Simulation summary

tetragonal RbSrAlF6 (I-4) by DFT-HSE06 → magnetic moment 0.00 μB/atom
tetragonal ordered K0.5Na0.5Cl (I41/amd) by a fit to the RPA's screening (on r²SCAN's bands) → screening parameter μ 1.27 Å⁻¹
cubic MgAg4Al3 (Im-3m) by DFT-r2SCAN → shear modulus μ 17 GPa, modulus of elasticity 49 GPa
tetragonal Nb(BF4)F4 (P-421m) by DFT-r2SCAN → volumetric mass density 2.86 g/cm^3, decomposition energy (negative if stable) 49 meV per atom, crystal binding energy relative to isolated atoms 5.12 eV/atom
orthorhombic Pd3Bi2 (Pmmn) by DFT-r2SCAN → volume 20.3 Å³ per atom
orthorhombic CsFe2Te3 (Cmcm) by r²SCAN+rVV10 → magnetic moment 0.00 μB/atom
rhombohedral Cs3Pb3Bi (R3c) by DFT-r2SCAN → volume 52.4 Å³ per atom
cubic Fe3Co4Ga (Im-3m), transition: Curie by PBE force theorem → Curie-Weiss temperature ΘCW from force-theorem exchange parameters 1558 K, width of the magnon spectrum from force-theorem calculations 916 meV, spin-wave stiffness D from the magnetic force theorem 442 meV Å²
orthorhombic KMn2SnO6 (Cmcm) by DFT-PBE → magnetic moment 0.10 μB/atom
cubic Sr2Ge (Fm-3m) by r²SCAN+rVV10 → volumetric mass density 3.73 g/cm^3, decomposition energy (negative if stable) 21 meV per atom, crystal binding energy relative to isolated atoms 3.29 eV/atom
hexagonal KAs4O6(N3) (P6/mmm), gap: HSE06, wavelength: 589, thickness: 500 by r²SCAN+rVV10 with independent particles and HSE06's gap, at 589 nm → refractive index n at 589 nm (below the direct band gap) 1.95, birefringence Δn at 589 nm for a photon energy below the direct gap 0.149
orthorhombic NbPtSi (Pnma) by DFT-r2SCAN → formation energy -0.86 eV/atom
trigonal VCoAsTe (P3m1), double counting: fixed, kelvin: 600 by PBEsol+DMFT at 600 K with a fixed double counting → proportion of states on the magnetic ions at the poorer edge of the DMFT band gap, defined as 0 if the gap is absent or set by a broad band 0.0 %
hexagonal ThRu3Si2 (P6/mmm), compare: mixture by DFT (LDA) → DFT-LDA atomic volume 15.79 Å³ per atom, E_f (LDA) -0.743 eV/atom
monoclinic ordered Ba0.2Ca0.8S (C2/m), site: Ba by PBEsol ΔSCF → Ce³⁺ Stokes shift 0.26 eV
tetragonal MgZr2Tl (P4/mmm) by DFT-r2SCAN → formation energy -0.12 eV/atom
cubic Mn8Co3Ni3Pt2 (Pm-3m) by DFT-r2SCAN → magnetic moment 2.31 μB/atom
orthorhombic MgO2 (Pnnm) by r²SCAN+rVV10 → formation energy -1.90 eV/atom [observed: MgO2 (Pa-3): formation enthalpy = -622 kJ/mol (298 K)]
tetragonal Eu3BN3 (P4/mmm) by DFT-r2SCAN → magnetic moment 3.00 μB/atom
NaNb3O6 (C2/m) by DFT-r2SCAN → volume 13.9 Å³ per atom
Fe2VS4 (Cc) by r²SCAN+rVV10 → volume 16.6 Å³ per atom
beta-NaMnO2 by r²SCAN+U → volume 10.8 Å³ per atom [observed: volume = 10.84 Å³/atom (diffraction)]
chalcopyrite ZnSiP2 (I-42d) by DFT-HSE06 → calculated bandgap energy 1.98 eV [observed: band gap = 2.1 eV (chalcopyrite)]
monoclinic Cu2NbPN4 (Pc) by r²SCAN+rVV10 → volumetric mass density 5.83 g/cm^3, decomposition energy (negative if stable) 74 meV per atom, crystal binding energy relative to isolated atoms 5.19 eV/atom
Li2Pt2Al3Sn (R3m) by DFT-r2SCAN → filled d-band upper edge position -2.84 eV
Tl2VF6 (I4/mmm) by r²SCAN+U → formation energy -2.62 eV/atom
orthorhombic Sc2Pd2In (Immm) by DFT-r2SCAN → formation energy -0.79 eV/atom
orthorhombic Ta2NiP (Pnma) by DFT-r2SCAN → volume 14.2 Å³ per atom
monoclinic NaMoSi2O6 (C2/c) by DFT-r2SCAN → formation energy -2.59 eV/atom
LaGaN2 (I-42d) by HSEsol → calculated Eg^dir 3.17 eV, volumetric mass density 6.98 g/cm^3
cubic Si2O3F2 (I213) by DFT-PBE → volumetric mass density 1.47 g/cm^3, decomposition energy (negative if stable) -3 meV per atom, crystal binding energy relative to isolated atoms 5.89 eV/atom
KZnN (P4/nmm) by DFT-HSE06 → calculated Eg^dir 1.47 eV